Computed values

- AuGaTe2 (space group I-42d), neutral Au vacancy (V_Au), 32 atoms per supercell: DFT (PBEsol) calculated gap between filled and empty levels 0.000 eV
- ZrPd6Si4 (space group P-6m2), substitutional Cd impurity at the Pd site (Cd_Pd) (11-fold site), substitution level 1/36: r2SCAN+SOC density of states within about 0.4 eV of the Fermi level 0.369 states/eV per atom
- (100) YTi2Rh2 surface (space group I4/mmm), t_film = 8.4 Å: HSE06 hybrid DFT work function 3.51 eV
- Fe4Cu3CdO12 (space group Im-3): GAM density of states within about 0.4 eV of the Fermi level 0.353 states/eV per atom, spin polarisation near the Fermi level -4.73 %, largest spin moment on one atom 3.198 μB
- (110) RuCoGaGe surface (space group F-43m), t_film = 8.3 Å: r2SCAN meta-GGA surface energy 1.20 J/m²
- (100) Hg5S3Se2 surface (space group C2), t_film = 14.2 Å: WC electron affinity 5.06 eV
- (010) Hf3Ti2In surface (space group Cmmm), t_film = 13.2 Å: r2SCAN+SOC work function 3.99 eV
- ZrFe4Al8 (space group I4/mmm), neutral Fe-on-Al antisite (Fe_Al) (12-fold site), 26-atom simulation cell, with respect to the elemental phases: DFT (PBEsol) formation energy 0.44 eV
- (010) Mg2ZnSi surface (space group Amm2), t_film = 7.8 Å: HSE06 hybrid DFT (remark: doubtful: it includes the strain energy of another functional's geometry) surface energy 0.91 J/m²
- (11-20) MgPbSnS3 surface (space group P3m1), t_film = 4.0 Å: PET-OMat-S (machine-learned potential) surface energy 0.13 J/m²
- MgPt2Zn2Ga2 (space group R-3m), neutral H interstitial (H_i), 28 atoms per supercell: DFT (PBEsol) density of states within about 0.4 eV of the Fermi level 0.269 states/eV per atom
- CrIr2Pd (space group R-3m), (11-20) surface, 8.0 Å film: r2SCAN meta-GGA density of states within about 0.2 eV of the Fermi level 0.889 states/eV per atom
- 2H-MoTe2 (space group P63/mmc): TM calculated widest gap near the Fermi level 0.786 eV, calculated gap between filled and empty levels 0.786 eV; vs measured: band gap 0.83 eV (2H hexagonal)
- LaYCu2 (space group Fm-3m): r2SCAN+rVV10+SOC density of states within about 0.4 eV of the Fermi level 0.754 states/eV per atom
- anorpiment (arsenic trisulfide), substitutional Pb impurity at the As site (Pb_As) (site 1 of 4), substitution level 1/16: B3LYP (remark: doubtful) net spin moment of the cell 1 μB
- Ba2Au5As3 (space group C222), Pb substituting for Au (site 4 of 4), 1 in 15: r2SCAN meta-GGA (remark: doubtful: it includes the strain energy of another functional's geometry) substitution energy 0.48 eV
- MgO2 (magnesium peroxide) (space group Pa-3), substitutional Se impurity at the O site (Se_O), substitution level 1/32: DFT-LDA (remark: doubtful: it includes the strain energy of another functional's geometry) substitution energy 3.65 eV
- (100) ZrTaW2C4 surface (space group P2_1/m), t_film = 11.9 Å: HSE06 hybrid DFT density of states within about 0.2 eV of the Fermi level 0.319 states/eV per atom
- Cd2HgAsI3 (space group Pm), substitutional Au impurity at the Cd site (Au_Cd) (site 2 of 2), substitution level 1/8: HSE06 hybrid DFT calculated widest gap near the Fermi level 1.111 eV, calculated gap between filled and empty levels 0.000 eV
- (11-20) Y4SnC2Bi surface (space group P-6m2), t_film = 9.0 Å: HISS (remark: doubtful: it includes the strain energy of another functional's geometry) surface energy 1.22 J/m²
- Ca6Ag16N (space group Im-3m), neutral C interstitial (C_i), 46 atoms per supercell: r2SCAN+D4 density of states within about 0.4 eV of the Fermi level 0.364 states/eV per atom
- TiAl3 (titanium trialuminide), (111) film, ~11 Å thick: PBEsol+DMFT largest lasting moment of a d shell in the paramagnet 0.153 μB, largest instantaneous moment of a d shell 1.669 μB, mass enhancement of the quasiparticles 1.124
- (100) Hg3Zn2Te5 surface (space group I-4m2), t_film = 8.9 Å: r2SCAN meta-GGA surface energy 0.20 J/m²
- (010) La6GeTe5 surface (space group C2/m), t_film = 13.5 Å: MACE-MPA-0 (machine-learned potential) surface energy 0.57 J/m²
- Au5AgSb (space group P4/mmm): OFR2 density of states within about 0.4 eV of the Fermi level 0.401 states/eV per atom
- NbWCrMn (space group F-43m), neutral W vacancy (V_W), 32 atoms per supercell: DFT (PBEsol) density of states within about 0.4 eV of the Fermi level 0.779 states/eV per atom, net spin moment of the cell 0.022 μB, largest spin moment on one atom 0.002 μB, spin polarisation near the Fermi level -0.67 %
- Ca2CrN3 (space group P-1): optB86b-vdW calculated band gap 0.79 eV
- V3Cr2 (space group I4/mmm), substitutional W impurity at the Cr site (W_Cr), substitution level 1/10: MS1 (remark: doubtful: it includes the strain energy of another functional's geometry) substitution energy 0.01 eV
- (101) TiNb2Ga4 surface (space group I4/mmm), t_film = 8.4 Å: r2SCAN+SOC density of states within about 0.2 eV of the Fermi level 0.582 states/eV per atom
- Zr2VCN2 (space group Imm2): MACE-MPA-0 (machine-learned potential) (remark: without LO-TO splitting) highest zone-center phonon 550 cm⁻¹
- (11-20) MgB surface (space group R-3m), t_film = 9.4 Å: r2SCAN meta-GGA work function 3.99 eV
- Ba2TiSnS6 (space group P4mm): HSE06 hybrid DFT calculated band gap 0.62 eV